Simulation summary

r2SCAN meta-GGA gives SrCaSn2O6 (P4/mmm) a formation energy of -2.39 eV atom⁻¹.
DFT (PBEsol) predicts that orthorhombic BaLaCd<sub>10</sub> (Pmmm, #47) has a formation energy of -0.19 eV atom⁻¹.
PET-OMat-S (machine-learned potential) gives cubic MoCrTe<sub>6</sub> (Fm-3m, #225) a formation energy of 0.44 eV atom⁻¹.
DFT (PBEsol) predicts that AuInS2 (P3m1) has a formation energy of -0.23 eV atom⁻¹.
DFT (PBEsol) gives tetragonal V<sub>3</sub>AgZn<sub>8</sub> (P4/mmm, #123) (remark: doubtful: it includes the strain energy of another functional's geometry) a formation energy of 0.00 eV atom⁻¹.
DFT (PBE) gives tetragonal HgZn<sub>2</sub>PSb (P4mm, #99) a formation energy of 0.11 eV atom⁻¹.
PET-OMat-S (machine-learned potential) predicts that tetragonal Pb<sub>8</sub>SnSiGe<sub>2</sub> (I4/mmm, #139) has a formation energy of 0.17 eV atom⁻¹.
DFT (PBEsol) predicts that a two-dimensional crystal of Sc<sub>2</sub>C<sub>2</sub>IBr (remark: doubtful: it includes the strain energy of another functional's geometry) has a formation energy of -0.99 eV atom⁻¹.
LAK gives monoclinic TiC<sub>3</sub>O<sub>8</sub> (C2/m, #12) (remark: doubtful: it includes the strain energy of another functional's geometry) a formation energy of -0.23 eV atom⁻¹.
r2SCAN meta-GGA gives monoclinic NbVO<sub>5</sub> (Cm, #8) (remark: doubtful: it includes the strain energy of another functional's geometry) a formation energy of -2.57 eV atom⁻¹.
DFT (PBEsol) predicts that cubic K<sub>2</sub>NiF<sub>6</sub> (potassium hexafluoronickelate) (Fm-3m, #225) has a formation energy of -2.22 eV atom⁻¹. In experiments on it, the formation enthalpy is -2.261 eV per atom (at 298 K, by solution calorimetry).
DFT-LDA gives GeSi2C2Sn (P3m1) (remark: doubtful: it includes the strain energy of another functional's geometry) a formation energy of 0.09 eV atom⁻¹.
DFT (PBEsol) gives tetragonal PbGeTi<sub>2</sub>O<sub>6</sub> (P4/mmm, #123) a formation energy of -2.22 eV atom⁻¹.
DFT (PBE) predicts that PbSi2Ge3 (P3m1) has a formation energy of 0.19 eV atom⁻¹.
PET-MAD-S 1.6 (machine-learned potential) gives orthorhombic InGaSeTe (Pbcm, #57) a formation energy of -0.47 eV atom⁻¹.
PBE+U predicts that rhombohedral Cr<sub>3</sub>SbO<sub>7</sub> (R3m, #160) has a formation energy of -1.89 eV atom⁻¹.
r2SCAN meta-GGA gives hexagonal Ga<sub>2</sub>NP (P-6m2, #187) (remark: doubtful: it includes the strain energy of another functional's geometry) a formation energy of 0.36 eV atom⁻¹.
r2SCAN meta-GGA predicts that orthorhombic HfZrTi<sub>2</sub>Si<sub>4</sub> (Pmmm, #47) (remark: doubtful: it includes the strain energy of another functional's geometry) has a formation energy of -0.48 eV atom⁻¹.
DFT (PBE) gives trigonal In<sub>6</sub>P<sub>5</sub>As (P3m1, #156) (remark: doubtful: it includes the strain energy of another functional's geometry) a formation energy of -0.22 eV atom⁻¹.
vdW-DF predicts that monoclinic MgVAsO<sub>6</sub> (Cm, #8) has a formation energy of -2.04 eV atom⁻¹.
DFT (PBEsol) gives Ru2C3 (P63/mmc) a formation energy of 0.51 eV atom⁻¹.
DFT (PBEsol) gives rhombohedral Al<sub>2</sub>PBi (R3m, #160) a formation energy of -0.11 eV atom⁻¹.
SevenNet-l3i5 (machine-learned potential) predicts that cubic PdSe (palladium(II) selenide) (Fm-3m, #225) has a formation energy of -0.22 eV atom⁻¹.
MACE-MPA-0 (machine-learned potential) predicts that orthorhombic In<sub>2</sub>GaPAs<sub>2</sub> (Imm2, #44) has a formation energy of -0.27 eV atom⁻¹.
DFT-LDA gives tetragonal WGe<sub>2</sub> (tungsten digermanide) (I4/mmm, #139) (remark: doubtful: it includes the strain energy of another functional's geometry) a formation energy of 0.01 eV atom⁻¹.
DFT-LDA predicts that orthorhombic WMoGe<sub>2</sub>Si<sub>2</sub> (Amm2, #38) has a formation energy of -0.29 eV atom⁻¹.
DFT-LDA gives hexagonal CsBa<sub>2</sub> (P6<sub>3</sub>/mmc, #194) a formation energy of 0.17 eV atom⁻¹.
r2SCAN meta-GGA gives HfSiC2 (P3m1) (remark: doubtful: it includes the strain energy of another functional's geometry) a formation energy of -0.19 eV atom⁻¹.
BLYP predicts that tetragonal TlCuTiN<sub>2</sub> (P-4m2, #115) has a formation energy of -0.47 eV atom⁻¹.
MACE-MPA-0 (machine-learned potential) gives HfMoCN (P3m1) a formation energy of -0.60 eV atom⁻¹.
MACE-MPA-0 (machine-learned potential) predicts that hexagonal AlC (P6<sub>3</sub>/mmc, #194) has a formation energy of 0.41 eV atom⁻¹.
PBE+U predicts that tetragonal LiPd<sub>2</sub>FeO<sub>4</sub> (P4/nmm, #129) has a formation energy of -1.26 eV atom⁻¹.